Compound  Space group  System  Theory  Remark  Calculated bandgap [eV]  experiment
Au2PbS3  Cc  +0.5% uniaxial strain along [010]  DFT-r2SCAN  -  0.44  -
Ga4SbAs3  P-43m  -  DFT-HSE06  -  0.83  GaAs0.75Sb0.25 (alloy, F-43m): band gap 1.08 eV (film, 300 K, photoemission)
Ge2As2Te5  P-3m1  under biaxial strain of +4.5% in the (0001) plane  HSE06@PBE  doubtful: the step to a band edge, which was taken from another method's bands, may not hold here  0.38  -
MgZnO2  P3m1  at 2.5 gigapascals  DFT-PBE  -  1.88  Mg0.5Zn0.5O (alloy): band gap 4.5 eV (film, metastable solid solution)
KLiHfN2  P-4m2  -  DFT-r2SCAN  -  2.11  -
ZnCdGa4O8  F-43m  at 7.5 gigapascals  mBJ  -  4.26  -
α-PbO2-type stannic oxide  -  -  HSE06@PBE  -  3.00  SnO2 (Pbcn): band gap 3.74 eV (film, optical transmission)
lonsdaleite (carbon)  P63/mmc  -  DFT-PBE  -  3.34  C (diamond, Fd-3m): band gap 5.47 eV
ScIn3O6  R3  +3% equibiaxial strain in (0001), other strain components zero  GLLB-SC  -  3.79  -
HfGeSiO6  P2  -  DFT-PBE  -  4.36  -
γ′-Fe4C  -  in the ferromagnetic phase  DFT-PBEsol  -  0.00  -
rhombohedral sodium niobium oxide  R3c  ε = +1.5% along [0001], all other strain components zero  optB86b-vdW  -  2.91  unstrained NaNbO3 (Pbcm): band gap 3.48 eV
zinc-blende BeS  F-43m  +0.75% uniaxial strain along [001]  GW (G0W0@PBE)  -  4.55  unstrained BeS (F-43m): band gap 5.5 eV
In3Ga5Te3Se5  P3m1  -  PBE+D3(BJ)  -  0.00  -
TaNbSb2O10  Pm  -  DFT-r2SCAN  -  1.40  -
CrFeNiCu  P4mm  -  PW91  -  0.00  -
Ga2AlN3  Cmc21  under biaxial strain of -2.4% in the (001) plane  DFT-PBEsol  -  2.68  Ga2AlN3 (alloy, P63mc): band gap 4.09 eV (film, photoluminescence peak)
barium monoferrite (BaFe2S4)  I4/m  under biaxial strain of +2.4% in the (001) plane  r²SCAN+rVV10  -  1.22  -
KSbO3  Fd-3m  -  DFT-HSE06  -  3.08  -
Cs6OCl4  R-3c  -1% uniaxial strain along [0001]  DFT-r2SCAN  -  2.51  -
Sr2Br3I  P-6m2  under biaxial strain of +2.25% in the (10-10) plane  DFT (LDA)  -  2.70  -
BiSBr  -  sheet, +1.5% biaxial strain in its plane  HSEsol  -  2.08  -
α-quartz silicon dioxide  -  ε = +2% along [11-20], all other strain components zero  DFT-PBE  -  5.78  unstrained SiO2 (quartz, P3121): band gap 9.0 eV (approximate)
CuBiNF  P3m1  -  PBEsol+D3(BJ)  -  0.00  -